First-principles data

r²SCAN predicts that a random alloy of Cu₀.₇₄₆Au₀.₂₅₄ (Fm3̄m, #225) has a volume of 13.1 Å3/atom.
r²SCAN gives gamma-tristrontium tungstate a volume of 14.3 Å3/atom.
r²SCAN gives GdCuAs2 (P4/nmm) a volume of 19.0 Å3/atom.
r²SCAN gives MnCuTeO₆ (P4₂nm, #102) a volume of 10.3 Å3/atom.
r²SCAN gives a random alloy of TiC₀.₇₃₃N₀.₂₆₇ (Fm3̄m, #225) a volume of 9.9 Å3/atom.
r2SCAN+rVV10 gives PtVTe5 (Cmcm) a volume of 26.8 Å3/atom.
r2SCAN+rVV10 predicts that a random alloy of Bi2Sb2Te3 (R-3m) has a volume of 33.6 Å3/atom.
r²SCAN predicts that a random alloy of Cu₂HgGe₀.₇₃₃Sn₀.₂₆₇S₄ (I4̄2m, #121) has a volume of 20.3 Å3/atom.
r²SCAN predicts that a random alloy of Cu₂ZnGeS₂.₅Se₁.₅ (I4̄2m, #121) has a volume of 19.7 Å3/atom.
r²SCAN gives a random alloy of Ni0.746Rh0.254 (Fm-3m) a volume of 11.5 Å3/atom.
r²SCAN gives BaIrO5 (P-1) a volume of 13.8 Å3/atom.
r²SCAN predicts that Ag2FeF6 (C2/m) has a volume of 13.5 Å3/atom.
r²SCAN gives Rh3Te4 (C2/m) a volume of 22.2 Å3/atom.
r²SCAN predicts that a random alloy of In₂Si₀.₂Ge₁.₈O₇ (C2/m, #12) has a volume of 12.8 Å3/atom.
r²SCAN gives TaSc₅N₆ (C2/m, #12) a volume of 11.1 Å3/atom.
r²SCAN gives a random alloy of Y₀.₉₆₇Ni₀.₀₃₃N (Fm3̄m, #225) a volume of 14.5 Å3/atom.
r2SCAN+rVV10 predicts that a random alloy of BN0.964Sb0.036 (P21/m) (remark: The cell didn't keep the structure that is given, since its atoms moved up to 2.7 Å from their sites and it was strained by 63%, so its values are those of a distorted form) has a volume of 10.1 Å3/atom.
r²SCAN gives alpha-quartz germanium dioxide a volume of 13.6 Å3/atom. Experiment gives it a volume of 13.54 Å³/atom (298 K, diffraction).
r²SCAN predicts that a random alloy of GaP₀.₁₀₉As₀.₈₉₁ (F4̄3m, #216) has a volume of 22.5 Å3/atom.
r2SCAN+rVV10 predicts that a random alloy of CuAlTe₁.₂₅Se₀.₇₅ (I4̄2d, #122) has a volume of 24.8 Å3/atom.
r2SCAN+rVV10 predicts that a random alloy of Bi₈Te₆.₇₅Se₂.₂₅ (R3̄m, #166) has a volume of 33.7 Å3/atom.
r²SCAN gives a random alloy of Mo₃Si₀.₅Ga₀.₅ (Pm3̄n, #223) a volume of 14.8 Å3/atom.
r2SCAN+rVV10 predicts that SnHgAg₂TeSe₃ (Cm, #8) has a volume of 28.9 Å3/atom.
r²SCAN predicts that CuYBaS₃ (Cmcm, #63) has a volume of 23.2 Å3/atom.
r2SCAN+rVV10 gives In₂Se (indium(I) selenide) (Pnnm, #58) a volume of 27.8 Å3/atom.
r2SCAN+rVV10 predicts that SbP₅ (Cm, #8) has a volume of 23.3 Å3/atom.
r2SCAN+rVV10 gives U2O2IBr (P4mm) a volume of 22.7 Å3/atom.
r²SCAN gives a random alloy of Ta₀.₇₂₂Nb₀.₂₇₈Ge₂ (P6₂22, #180) a volume of 16.1 Å3/atom.
r²SCAN predicts that Cu2NiMn3O8 (R-3m) has a volume of 10.0 Å3/atom.
r2SCAN+U+rVV10 predicts that Ag3MnBr8 (C2/m) has a volume of 27.1 Å3/atom.
r2SCAN+rVV10 predicts that PdNiBa₄ (C2/c, #15) has a volume of 42.5 Å3/atom.
r2SCAN+U gives a random alloy of V₁.₅Rh₀.₅O₃ (C2/c, #15) a volume of 10.2 Å3/atom.